BiCa3P in C2/m by HSE06 -> computed least direct gap 1.51 eV, computed band gap with spin-orbit coupling 0.96 eV, computed least direct gap with spin-orbit coupling 1.29 eV
SrSiO3 in P212121 by HSE06 -> computed least direct gap 6.61 eV, computed band gap with spin-orbit coupling 6.48 eV
orthorhombic calcium fluoride by GW (G₀W₀@r2SCAN) -> computed least direct gap 12.19 eV, quasiparticle weight at valence top 0.81, quasiparticle weight at conduction bottom 0.89; vs expt.: CaF2 (Fm-3m): smallest direct gap 12.1 eV (far-UV reflectance)
Ag2O7P2 in C2/m by HSE06 -> computed least direct gap 2.11 eV
SSe3SnZr in Pmn21 by HSE06 -> computed least direct gap 0.67 eV, computed band gap with spin-orbit coupling 0.13 eV, computed least direct gap with spin-orbit coupling 0.58 eV
C12H30I4N2 in C2/m by r2SCAN+rVV10 -> computed least direct gap 2.34 eV, computed band gap with spin-orbit coupling 2.09 eV
B2In2MgO6 in P-1 by r2SCAN -> computed least direct gap 3.36 eV
hexagonal cesium nickel fluoride by HSE06 -> computed least direct gap 6.19 eV
AuIrF6 in P-1 by HSE06 -> computed least direct gap 1.80 eV
C8H14N2O7S2 in P2/c by HSE06 -> computed least direct gap 4.91 eV, computed band gap with spin-orbit coupling 4.91 eV
MgO5Sn2 in Cmcm by GW (G₀W₀@r2SCAN) -> computed least direct gap 4.55 eV, quasiparticle weight at valence top 0.78, quasiparticle weight at conduction bottom 0.84, computed band gap with spin-orbit coupling 4.40 eV, computed least direct gap with spin-orbit coupling 4.56 eV
CuNi2O6Te in P1 by HSE06 -> computed least direct gap 2.99 eV, computed band gap with spin-orbit coupling 2.95 eV
Ni2Sn2TaY in Pmn21 by HSE06 -> computed least direct gap 0.55 eV, computed band gap with spin-orbit coupling 0.39 eV, computed least direct gap with spin-orbit coupling 0.53 eV
spinel mercury chromium sulfide by HSE06 -> computed least direct gap 1.17 eV, computed band gap with spin-orbit coupling 0.98 eV; vs expt.: optical gap 1.4 eV (optical absorption edge), optical gap 1.4 eV (spinel, 298 K)
Mn3Sb2O4I4 in Cmce by HSE06 -> computed least direct gap 2.95 eV, computed band gap with spin-orbit coupling 2.88 eV
P2S8SrTh in P42/mbc by r2SCAN+rVV10 -> computed least direct gap 2.66 eV, computed band gap with spin-orbit coupling 2.65 eV